Computed values

r2SCAN meta-GGA run on Al4WTi (#38) (remark: doubtful: it includes the strain energy of another functional's geometry) finished: E_f = -0.3 eV/atom
DFT (PBE) run on 4H-Ge, biaxially strained by +1.5% in the (0001) plane finished: strain energy = 4.410 meV/atom, average in-plane stress (σxx + σyy)/2 (tensile > 0) = 2.004 GPa
MACE-MPA-0 (machine-learned potential) run on TaPb2BiO6 (#25) finished: frequency of the lowest Γ-point optical mode (negative values denote imaginary frequencies) = -116.7 cm⁻¹
PET-OMAD-S (machine-learned potential) run on ordered Sn0.75Ge0.25 (#115), biaxially strained by -0.8% in the (001) plane finished: frequency of the lowest Γ-point optical mode (negative values denote imaginary frequencies) = 38.79 cm⁻¹
DFT (PBE) run on InAu2Sb3 (Imm2) finished: E_f = 0.0 eV/atom
PBE0@PBE run on Na2H2SbI (#6) finished: calculated smallest direct gap = 2.246 eV
LAK run on TaLaN2F2 (#36), sheared by +2.25% between the [001] and [010] axes finished: calculated smallest direct gap = 3.174 eV
RPBE run on CaIn (I4/mmm) finished: density of states within about 0.4 eV of the Fermi energy = 0.442 states/eV per atom
DFT-LDA run on Ge2OF2 (#12) finished: hole conductivity effective mass (directional harmonic mean) = 0.863 m0
r2SCAN meta-GGA run on BaPbO3 (Imma), +0.5% uniaxial strain along [100] finished: lattice parameter a = 6.083 Å, unit-cell parameter b = 8.538 Å, lattice constant c = 6.119 Å, density ρ = 8.204 g/cm3, mean distance to the closest neighbouring atom = 2.278 Å, minimum first-shell coordination distance d_min of Pb = 2.173 Å [lab value: BaPbO3 (orthorhombic distorted perovskite, Imma): a = 6.02, b = 6.063, c = 8.501 Å (ceramic, 300 K, Ibmm setting, X-ray powder diffraction, on the paper's own axes); unstrained BaPbO3 (perovskite, Pm-3m): density 8.3 g/cm³]
PET-MAD-S 1.6 (machine-learned potential) run on Al6Cu3Pt (#6) finished: G_VRH = 73.89 GPa, Young's modulus (Voigt–Reuss–Hill average) = 184.1 GPa
DFT (PBE) run on Hf2GeTiO8 (#115) (remark: doubtful: it includes the strain energy of another functional's geometry) finished: E_f = -2.7 eV/atom